Simulation summary

Within GGA-PBE, Zn2SSe (space group P-6m2) is found to have an average volume per atom of 18.1 Å3/atom.
AuLuGe (space group P63mc) (at 12 GPa) was studied in GGA-PBEsol, where its average volume per atom equals 17.7 Å3/atom. When AuLuGe (P63mc) at ambient pressure is measured, the volume is 19.68 Å³/atom (diffraction).
SnGeO4 (space group Cmmm) was studied in GGA-PBE, where its average volume per atom equals 11.4 Å3/atom.
Within SevenNet-l3i5 (machine-learned potential), zinc-blende ZnS (space group F-43m) (+2.4% biaxial strain in the (001) plane) is found to have an average volume per atom of 20.6 Å3/atom. When unstrained ZnS (F-43m) is measured, the volume is 19.78 Å³/atom (diffraction).
CdAu (space group P63/mmc) was studied in RPBE, where its average volume per atom equals 23.2 Å3/atom. Measurements on CdAu (Pm-3m) find a volume of 18.30 Å³/atom (diffraction).
GaBAs2 (space group P-4m2) ((001) biaxial strain, ε = -2%) was studied in GGA-PBEsol, where its average volume per atom equals 17.5 Å3/atom.
GaN (under uniaxial strain of -1% in the [0001] direction) was studied in PET-OMAD-S (machine-learned potential), where its average volume per atom equals 11.3 Å3/atom. Measurements on unstrained GaN (P63mc) find a volume of 11.52 Å³/atom (diffraction).
Within DFT-LDA, rock-salt ScP (space group Fm-3m) is found to have an average volume per atom of 17.6 Å3/atom. Measurements on it find a volume of 18.74 Å³/atom (diffraction).